Computed values

HISS gives the (100) surface of PbSn4S5 (I4) (18.3 Å film) (remark: doubtful: the cells may differ in a second way, such as a distortion that only some of them made, so their differences needn't come from the stated change) a calculated bandgap energy of 1.62 eV.
DFT (PBEsol) gives RhPd3 (I4/mmm) a calculated bandgap energy of 0.00 eV.
DFT (PBEsol) predicts that a film, in (110) orientation, of MoO2 (film thickness ~10 Å) has a calculated bandgap energy of 0.00 eV.
evGW0@r2SCAN gives Ga2Al2TeSe5 (P1) a calculated bandgap energy of 2.39 eV.
DFT (PBEsol) predicts that V4CrMn3(110) (P4/mmm) (d_slab = 8.0 Å) has a calculated bandgap energy of 0.00 eV.
rev-vdW-DF2 gives MgTaRh2(110) (P4/mmm) (d_slab = 6.4 Å) a calculated bandgap energy of 0.00 eV.
r2SCAN+D3(BJ) predicts that the (11-20) surface of Ti3VCN3 (R3m) (7.4 Å film) has a calculated bandgap energy of 0.00 eV.
DFT (PBEsol) predicts that Cs2RuCl6(110) (Fm-3m) (d_slab = 10.7 Å) has a calculated bandgap energy of 0.00 eV.
HSE12s predicts that Ta2VW3 (P4/mmm) has a calculated bandgap energy of 0.00 eV.
hybrid DFT (HSE06) gives IrSbAs(110) (P2_1/c) (d_slab = 8.5 Å) a calculated bandgap energy of 0.00 eV. As measured, bulk IrSbAs (phase not stated) has a band gap of 0.4 eV (ceramic, approximate thermal gap, sintered sample, data up to 800 K, resistivity versus temperature).
BEEF-vdW gives ZnBi2O4(010) (C2/m) (d_slab = 3.4 Å) a calculated bandgap energy of 2.12 eV.
DFT (PBEsol) gives the (001) surface of ZrVGe (I4/mmm) (7.2 Å film) a calculated bandgap energy of 0.00 eV.
rev-vdW-DF2 gives a 2D form of Ga6Te2Se3S (Cm) (layer number N = 1) a calculated bandgap energy of 1.63 eV.
N12 gives Cd4ZnTe5 (Cm) a calculated bandgap energy of 0.65 eV. As measured, Cd0.8Zn0.2Te (alloy, F-43m) has an optical gap of 1.57 eV (300 K, transmission cut-on energy, optical transmission).
HSE12s gives La3Pd2NiSn3 (P-62m) a calculated bandgap energy of 0.00 eV.
HISS predicts that MgLuAlO4 (R3m) has a calculated bandgap energy of 6.52 eV.
hybrid DFT (HSE06) gives RbSr2BiO5 (Immm) a calculated bandgap energy of 2.94 eV.
PBEsol+DMFT predicts that a film, in (100) orientation, of HfMn2P2 (approximately 8 Å thick, indexed in the unit cell of the ordered structure) has a calculated bandgap energy of 0.00 eV.
hybrid DFT (HSE06) gives Ba2SrCa(110) (P4mm) (d_slab = 10.1 Å) a calculated bandgap energy of 0.00 eV.
hybrid DFT (HSE06) gives Al6As5N (P31m) a calculated bandgap energy of 1.56 eV.
HSE03 gives TaNb2W3(101) (P4/mmm) (d_slab = 12.2 Å) a calculated bandgap energy of 0.00 eV.
HSEsol gives Pb2SSe (I4_1/amd) a calculated bandgap energy of 0.70 eV. Measurements on PbS0.5Se0.5 (alloy, Fm-3m) find a band gap of 0.33 eV (300 K).
GLLB-SC predicts that Ba2SrCaSeS3 (Pm) has a calculated bandgap energy of 4.28 eV.
DFT (PBEsol) predicts that Sc2NS (P63/mmc) has a calculated bandgap energy of 0.00 eV.